At the PET-MAD-S 1.6 (machine-learned potential) level, trigonal ZnSiN2 (P3m1, #156) shows an atomic volume of 10.4 Å3/atom. At the DFT (PBE) level, CdAs2O6 (P-31m) (on the lattice of MnAs2O6) shows a Hill-averaged shear modulus G_H of 73.99 GPa, a VRH Young's modulus of 194.8 GPa, a single-crystal elastic constant C11 of 363.1 GPa, a single-crystal elastic constant C12 of 167.7 GPa and a single-crystal elastic constant C13 of 104.8 GPa. According to DFT (r2SCAN), trigonal WSiC2 (P3m1, #156) (+2.25% (0001) biaxial strain) has an atomic volume of 12.0 Å3/atom. According to DFT (r2SCAN), orthorhombic ordered Cd0.5Zn0.5W2O5 (Amm2, #38) has a density of states within about 0.4 eV of the Fermi energy of 0.256 states/eV per atom. At the SCAN level, orthorhombic ordered Ge0.25Si0.75O2 (Pmmm, #47) (-1.5% axial strain along [001] at fixed cross-section) shows a harmonic average of the effective mass of holes over crystal directions of 1.248 m₀. According to PBEsol+D3, wurtzite MgO (P63mc) (at 4.5 GPa) has an effective mass of electrons of 0.35 m₀. At the DFT (PBEsol) level, D03 Fe3Ga shows a density of states within about 0.2 eV of the Fermi energy of 0.811 states/eV per atom, a Fermi velocity averaged over the Fermi surface of 2.583 10⁵ m/s, a spin polarisation of the electronic states near the Fermi level of -41.53 %, a maximum site-projected spin moment of 2.365 μB, a direction-averaged Drude plasma frequency of 4.131 eV and a direction-averaged resistivity scaling figure of merit (ρ_0λ) of 11.36 10⁻¹⁶ Ω m². When it is measured, the ordered moment is 2.5 μB (for Fe). According to DFT (PBE), trigonal PbGeMoO6 (P312, #149) has a crystallographic density D_x of 6.280 g cm⁻³, a mean nearest-neighbour (NN) spacing of 1.999 Å, an a of 5.172 Å, a c of 5.385 Å and a mean Pb-site bond distance (CN = 6) of 2.579 Å. According to MACE-MPA-0 (machine-learned potential), CuO2 (P42/mnm) has an E_form of -0.27 eV/atom. According to DFT (PBE), rock-salt LiCl (Fm-3m) (-1% uniaxial strain along [111]) has a lowest ω_opt(Γ) (< 0 if imaginary) of 181.3 cm^-1. According to DFT (PBEsol), orthorhombic ordered Ge0.5Si0.5O2 (Pmma, #51) has a calculated bandgap energy of 3.81 eV. According to r²SCAN+D3(BJ), γ-GaSe (R3m, #160) ((0001) plane strained biaxially by +2%, remaining dimensions unchanged) has an effective mass of electrons of 0.13 m₀. In experiments on unstrained GaSe (phase not stated), the electron mass is 0.17 m_e (in the basal plane, direct-gap conduction band minimum). At the MS2 level, hexagonal close-packed Ta shows a density of states within about 0.2 eV of the Fermi energy of 1.240 states/eV per atom, a Fermi velocity averaged over the Fermi surface of 4.832 10⁵ m/s and a total energy with respect to the body-centered cubic phase of 298.1 meV per atom. According to DFT (PBE), orthorhombic ordered NaCrP0.25As0.75 (Pmm2, #25) (+2.4% strain applied along the [001] axis) has a density of states within about 0.4 eV of the Fermi energy of 0.539 states/eV per atom, a spin polarisation of the electronic states near the Fermi level of -9.92 % and a maximum site-projected spin moment of 2.269 μB. At the DFT (PBE) level, monoclinic PtPd2NiGe4 (Pm, #6) (-3% (001) biaxial strain) shows a calculated bandgap energy of 0.00 eV. According to DFT (r2SCAN), rhombohedral NaNO3 (R3m, #160) has an E_form of -0.98 eV/atom. In experiments on NaNO3 (R-3c), the formation enthalpy is -467.9 kJ/mol (298 K). At the PET-OMAD-S (machine-learned potential) level, LiBiGe2O6 (P4/mmm) shows an atomic volume of 10.6 Å3/atom. According to DFT (PBEsol), CaIrO3 (Cmcm) (at 8 GPa) (remark: doubtful) has a density of states within about 0.2 eV of the Fermi energy of 0.591 states/eV per atom and a maximum site-projected spin moment of 0.207 μB. At the MACE-MPA-0 (machine-learned potential) level, rhombohedral Hf2Ta3V2C7 (R3m, #160) (-1.2% (0001) biaxial strain) shows an energy relative to the unstrained structure of 6.243 meV per atom and an average in-plane stress (σ_xx + σ_yy)/2 (tensile > 0) of -7.734 GPa. According to DFT (r2SCAN), rhombohedral Ta3Ti2V2C7 (R-3m, #166) (+1.5% (11-20) biaxial strain) has a density of states within about 0.4 eV of the Fermi energy of 0.345 states/eV per atom. At the DFT (PBE) level, a free-standing 2D crystal of Pt3S3Te2Se (remark: doubtful) shows an ionisation energy of 5.00 eV. At the DFT (LDA) level, a free-standing 2D crystal of Ge2PBr shows an ionisation energy of 5.75 eV. According to DFT (r2SCAN), a free-standing 2D crystal of WTe2 (biaxial in-plane strain ε = -1.5%) has a calculated bandgap energy of 0.00 eV. According to PET-OMat-S (machine-learned potential), tetragonal SrFeSiO2 (P4/mmm, #123) has a single-crystal elastic constant C11 of 111.1 GPa, a single-crystal elastic constant C12 of 98.11 GPa, a single-crystal elastic constant C13 of 24.97 GPa, a single-crystal elastic constant C33 of 177.1 GPa and a single-crystal elastic constant C44 of -27.83 GPa.